Simulation summary

| crystal | space group | case | expt. | functional | remark | theoretical E_g [eV] |
|---|---|---|---|---|---|---|
| manganese dibromide (MnBr₂) | C2/m | - | MnBr2 (P-3m1): band gap = 5.1 eV (film, 2 layers, 1.7 K, scanning tunnelling spectroscopy) | optB86b-vdW | - | 1.6 |
| lead zinc tungstate (Pb₂ZnWO₆) | Fm-3m | - | - | HSE06@PBE | - | 3.8 |
| nitrogen (N) | P-1 | +1.5% uniaxial strain parallel to [010] | N2 (Pa-3): optical gap = 8.5 eV (film, 6 K, VUV absorption) | PBEsol+D3 | - | 6.6 |
| TiOsFeAl | F-43m | - | - | SCAN+rVV10 | - | 0.0 |
| CaIrGaSn intermetallic | Cmc2₁ | - | - | PBEsol | - | 0.0 |
| TlNiAlF6 | P312 | +1.2% biaxial strain in the (0001) plane | - | mBJ | - | 6.4 |
| InBPSb | P3m1 | -1.2% uniaxial strain parallel to [1-100] | - | rSCAN | - | 0.3 |
| Ni₅Ag₂Sn intermetallic | I4/mmm | lattice parameters set to Ni₅Cu₂Sn values | - | PBEsol | - | 0.0 |
| Rb2CaMgSb2 | P-4m2 | +0.5% uniaxial strain along [001] | - | SCAN0 | - | 2.6 |
| VHf₂SeS₅ | Cm | under an applied pressure of 3 GPa | - | HSE06 | doubtful | 0.3 |
| Au₄MnTe₄ (gold manganese telluride) | I-42m | - | - | HSE06 | - | 0.0 |
| Cr₂PdTe₆ (chromium palladium telluride) | P-31m | +1% uniaxial strain parallel to [11-20] | - | HSE12s | - | 0.0 |
| CuCd₂GaTe₄ (copper cadmium gallium telluride) | Pmn2₁ | - | - | evGW@r2SCAN | - | 1.3 |
| PtSbS | P2₁3 | under an applied pressure of 2 GPa | PtSbS (P213) at ambient pressure: band gap = 0 eV (a metal, no gap) | MS-PBEl | - | 0.0 |
| HfPt₂Se₆ (hafnium platinum selenide) | C2/m | - | - | HSE06 | - | 1.1 |
| Cd4ZnHgSe5Te | Cm | +3% uniaxial strain along [001], other dimensions held | - | HSE06 | - | 0.8 |
| UMn₂Ge₂ (uranium manganese germanide) | I4/mmm | +3.6% (001) biaxial strain | unstrained UMn2Ge2 (ThCr2Si2 type, I4/mmm): band gap = 0 eV (a metal, no gap) | AM05 | - | 0.0 |
| bromine (Br) | Cmce | - | - | HSE06+D3(BJ) | - | 2.2 |
| Sc₂Co₃Si (scandium cobalt silicide) | P6₃/mmc | - | - | HSE06 | - | 0.0 |
| TlTaO₃ (thallium tantalum oxide) | Fd-3m | - | - | HSE06@PBE | - | 1.1 |
| C₇H₉NO₆S | P-1 | - | - | rev-vdW-DF2 | - | 3.3 |
| HfAuAg4 | F-43m | - | - | HSE12 | - | 0.0 |
| chromium dibromide (CrBr₂) | Cmc2₁ | - | - | PBEsol+DMFT | not the ground state | 1.9 |
| V₂Re₂S₃Te₅ | P3m1 | lattice parameters set to Mo₂Re₂S₃Te₅ values | - | rVV10 | - | 0.0 |
| TiNb₂Ru₄Al intermetallic | R3m | R3m ordering, 25% unlike pairs | - | HSE06 | - | 0.0 |
| BeCdHgS₃ (beryllium cadmium mercury sulfide) | P3m1 | - | - | HSE06 | - | 1.9 |
| Sr₃WS₆ (strontium tungsten sulfide) | C2/m | - | - | GW (G0W0@HSE06) | - | 1.3 |
| In₄AsSb₃ | I-42m | lattice parameters set to Ga₄AsSb₃ values | - | HSE06 | - | 1.2 |
| Sc₆MoO₁₂ (scandium molybdenum oxide) | R-3 | - | - | DD-r2SCANH | - | 4.1 |
| InGa₅P₂As₄ | Pm | -1.2% (001) biaxial strain | - | PBEsol | - | 0.5 |
| MgLi₂SiS₄ | Aem2 | - | - | HSE06 | - | 0.8 |
| Ru₂NiAl₃ intermetallic | P4/mmm | +1.6% uniaxial strain parallel to [001] | - | r²SCAN | - | 0.0 |